Simulation summary

Co5Al4Sn [P4/mmm] was studied in r²SCAN, where its formation energy equals -0.3 eV per atom.
Within r²SCAN, double perovskite Ba2CoWO6 is found to have a density of states within about 0.2 eV of the Fermi level of 0.503 states/eV per atom, a spin polarisation near the Fermi level of -100 % and a largest spin moment on one atom of 2.692 μB. As measured, it has an ordered moment of 2 μB (cubic double perovskite, rock-salt ordered, powder, for Co, 2 K, neutron diffraction).
Within LDA, LaC2 [Fm-3m] (at the lattice parameters of LaN2) is found to have a density of states within about 0.2 eV of the Fermi level of 0.889 states/eV per atom and a mean Fermi velocity of 5.066 10⁵ m/s.
Within GGA-PBEsol, InScAl2N4 [P3m1] is found to have a static dielectric constant of 11.
Ba2AlNbO6 [Fm-3m] was studied in SevenNet-l3i5+D3(BJ) (machine-learned potential), where its lowest optical phonon at the zone centre (negative if imaginary) equals 133.4 cm⁻¹.
Within HSE03, In5AlAs3Sb3 [Amm2] is found to have a calculated band gap of 0.0 eV.
MgCo2 [Fd-3m] (ferromagnetic alignment) was studied in GGA-PBEsol, where its volume equals 13 Å³ per atom.
C8H6I4 [P-1] (at 1.5 GPa) was studied in HSE06+D3(BJ), where its volume equals 15 Å³ per atom.
W2SeTe3 [Pm] ((001) plane strained biaxially by +1.5%) was studied in rev-vdW-DF2, where its density of states within about 0.2 eV of the Fermi level equals 0.244 states/eV per atom, its energy relative to the unstrained cell equals 5.493 meV/atom and its mean in-plane stress, positive in tension equals 2.274 GPa.
Within MACE-MPA-0 (machine-learned potential), Ga2TeSe [Ima2] ((001) plane strained biaxially by +3%) is found to have an energy relative to the unstrained cell of 5.810 meV/atom and a mean in-plane stress, positive in tension of 1.137 GPa.
VAu2 [C2/m] was studied in r²SCAN, where its density of states within about 0.4 eV of the Fermi level equals 0.774 states/eV per atom.
Within PET-OMAD-S (machine-learned potential), Zn2SnSiBi4 [I-4] is found to have a shear modulus (Hill average) of 17.03 GPa, a Young's modulus (Hill average) of 45.07 GPa, an elastic constant C11 of 56.43 GPa, an elastic constant C12 of 35.32 GPa, an elastic constant C13 of 35.37 GPa and an elastic constant C33 of 57.84 GPa.